DFT-PBEsol run on eta-AuSn4 [Ccce, no. 68], -0.75% biaxial strain in the (001) plane finished: electronic DOS in a window of about ±0.2 eV centered on the Fermi energy = 0.427 states/eV per atom, average in-plane stress (tensile positive) = -0.766 GPa
SCAN run on zirconium titanate (ZrTiO4) [I-4m2, no. 119] finished: ΔEf = -3.57 eV atom⁻¹; vs lab value: ZrTiO4 (alloy, Pbcn): formation enthalpy -2024 kJ/mol (298 K, oxide-melt solution calorimetry)